DFT results

compound; symmetry; case; theory; remark; atomic volume [Å³ per atom]; lab value
tetragonal Au2Ba2STeF2; No. 99; -; DFT-HSE06; -; 22.8; -
cubic ZrB12; No. 225; ε_biax = +1.2% in the (111) plane; DFT-r2SCAN; -; 7.9; unstrained ZrB12 (Fm-3m): volume 7.82 Å³/atom (293 K, diffraction)
CsNaBr2; P4/nmm; +1.5% biaxial strain in the (001) plane; DFT-r2SCAN; -; 39.2; -
rhombohedral IrCo3Ag4Te8; No. 166; ε_biax = -3% in the (0001) plane; MACE-MPA-0 (machine-learned potential); -; 24.5; -
tetragonal Al4RuCr3; No. 123; -; DFT-PBEsol; -; 13.5; -
cubic PuS; No. 221; -; DFT-r2SCAN; -; 20.7; PuS (Fm-3m): volume 21.21 Å³/atom (diffraction)
tetragonal Ag4Ni2PtCo; No. 107; -; HISS; doubtful; 15.5; -
rhombohedral Pb3Sn2Se2Te3; No. 166; -; DFT-r2SCAN; -; 31.6; -
trigonal OsTa2; No. 164; -; OFR2; -; 16.3; -
rhombohedral FeKSe3; No. 166; -; DFT-PBEsol; -; 24.0; -
monoclinic C6F4I2; No. 14; pressure: 1 GPa; r2SCAN+D3(BJ); -; 16.4; C6F4I2 (P21/c) at ambient pressure: volume 17.39 Å³/atom (180 K, diffraction)
monoclinic PdCoSi2; No. 4; -; DFT-r2SCAN; -; 12.2; -